Calculated properties

Q: What does r2SCAN give for the Pt_Ti defect in intermetallic Ti3Sn (Pm-3m) (1 in every 24 substituted)?
A: The lattice constant a is 4.148 Å, the mean distance from the doped site to its 12 nearest neighbours is 2.914 Å and the change in volume per atom is -0.475 %.

Q: What does r2SCAN give for In3Te (indium telluride) (P4/mmm)?
A: The lattice constant a is 4.013 Å, the lattice constant c is 7.146 Å, the density is 6.811 g/cm³, the mean distance to the nearest neighbour is 3.341 Å and the shortest distance between two atoms is 3.328 Å.

Q: What does r2SCAN give for F substituting for O (next to 1 W) in WO3 (P63/mcm) (1 in 18)?
A: The lattice constant a is 7.441 Å, the lattice constant c is 7.524 Å, the mean distance from the doped site to its nearest neighbour is 2.021 Å and the change in volume per atom is 0.438 %.

Q: What does r2SCAN+D3(BJ) give for the Si_Se defect in cinnabar-type HgSe (x_Si = 16.7%)?
A: The lattice constant a is 4.176 Å, the lattice constant c is 9.759 Å, the mean distance from the doped site to its 2 nearest neighbours is 2.513 Å and the change in volume per atom is -4.547 %.

Q: What does r2SCAN give for intermetallic FeRh3Al2 (P4/mmm)?
A: The lattice constant a is 2.977 Å and the lattice constant c is 8.985 Å.

Q: What does r2SCAN give for the Cd_Ag defect in intermetallic Pd2Au5Ag (Pbam) (1 in every 4 substituted)?
A: The lattice constant a is 5.767 Å, the lattice constant b is 11.51 Å, the lattice constant c is 4.058 Å, the mean distance from the doped site to its 12 nearest neighbours is 2.879 Å and the change in volume per atom is 0.368 %.

Q: What does r2SCAN give for the Fe_Mn defect in Mn3Co8Si5 (manganese cobalt silicide) (Pm-3m) (1 in every 6 substituted)?
A: The lattice constant a is 5.573 Å, the mean distance from the doped site to its 8 nearest neighbours is 2.405 Å and the change in volume per atom is 0.082 %.

Task: estimate the r2SCAN result for the Cd_In defect in Cu2InAlSe4 (copper indium aluminum selenide) (I-42m) (1 in every 4 substituted).
Answer: lattice constant a 5.694 Å, lattice constant c 11.35 Å, mean distance from the doped site to its 4 nearest neighbours 2.632 Å and change in volume per atom 0.023 %

Task: estimate the r2SCAN result for the Mg_Sn defect in Ag6SnSb (silver tin antimonide) (P4/mmm) (1 in every 4 substituted).
Answer: lattice constant a 4.213 Å, lattice constant c 8.522 Å, mean distance from the doped site to its 12 nearest neighbours 2.938 Å and change in volume per atom -1.094 %

Task: estimate the r2SCAN result for Mn2FeGe3 (Cmmm).
Answer: lattice constant a 5.059 Å, lattice constant b 8.613 Å, lattice constant c 4.095 Å, density 7.140 g/cm³, mean distance to the nearest neighbour 2.496 Å and mean distance from Mn to its 10 nearest neighbours 2.511 Å

Q: What does r2SCAN give for Co3Si (cobalt silicide) (P63/mmc)?
A: The lattice constant a is 4.892 Å and the lattice constant c is 3.909 Å.
Measurements on it find a = 4.98, c = 4.07 Å (powder).

Q: What does r2SCAN give for B2PSb (R3m)?
A: The lattice constant a is 3.474 Å and the lattice constant c is 34.07 Å.

Task: estimate the r2SCAN result for intermetallic Ta3Ru (Fm-3m).
Answer: lattice constant a 6.430 Å, density 16.09 g/cm³, mean distance to the nearest neighbour 2.784 Å and shortest distance between two atoms 2.784 Å

Q: What does r2SCAN+D3(BJ) give for S2SnTe2Zr (P-3m1)?
A: The lattice constant a is 3.864 Å and the lattice constant c is 12.82 Å.

Task: estimate the HSE06 result for Si substituting for O (next to 1 Ni) in Ba3NiO4 (R-3c) (12.5% Si).
Answer: lattice constant a 8.060 Å, lattice constant c 17.06 Å, mean distance from the doped site to its nearest neighbour 2.070 Å and change in volume per atom 8.191 %

Task: estimate the r2SCAN result for intermetallic Fe4Pt2Pd2Ni (C2/m).
Answer: lattice constant a 11.53 Å, lattice constant b 3.601 Å, lattice constant c 6.173 Å, density 12.10 g/cm³, mean distance to the nearest neighbour 2.596 Å and β of the conventional cell 108.6 °

Q: What does r2SCAN give for Cs3AgF4 (cesium silver fluoride) (Immm)?
A: The lattice constant a is 4.048 Å, the lattice constant b is 6.904 Å and the lattice constant c is 13.88 Å.

Task: estimate the r2SCAN result for Co substituting for Ir in IrSn2 (Fm-3m) (1 in 8).
Answer: lattice constant a 6.337 Å, mean distance from the doped site to its 8 nearest neighbours 2.683 Å and change in volume per atom -1.177 %

Task: estimate the r2SCAN result for Re substituting for Al in V3Al (Pm-3n) (12.5% Re).
Answer: lattice constant a 4.779 Å, mean distance from the doped site to its 12 nearest neighbours 2.664 Å and change in volume per atom -0.256 %

Task: estimate the r2SCAN result for intermetallic TiCoAl2 (R3m).
Answer: lattice constant a 2.851 Å, lattice constant c 24.86 Å, density 4.575 g/cm³, mean distance to the nearest neighbour 2.541 Å and shortest distance between two atoms 2.414 Å

Q: What does r2SCAN give for Ga2SeSi (I-42d)?
A: The lattice constant a is 5.679 Å and the lattice constant c is 11.48 Å.

Q: What does PBEsol give for NiBiF5 (nickel bismuth fluoride) (C2/c) (remark: not the ground state)?
A: The lattice constant a is 9.122 Å, the lattice constant b is 6.622 Å and the lattice constant c is 7.703 Å.

Task: estimate the r2SCAN result for the Hf_Zr defect (14-fold site) in intermetallic Zr5Ga4 (P63/mcm) (1 in every 20 substituted).
Answer: lattice constant a 8.378 Å, lattice constant c 5.741 Å, mean distance from the doped site to its 14 nearest neighbours 3.139 Å and change in volume per atom -0.120 %

Q: What does rVV10 give for FeC6N6H8O2 (C2/m)?
A: The lattice constant a is 12.07 Å, the lattice constant b is 7.451 Å and the lattice constant c is 6.367 Å.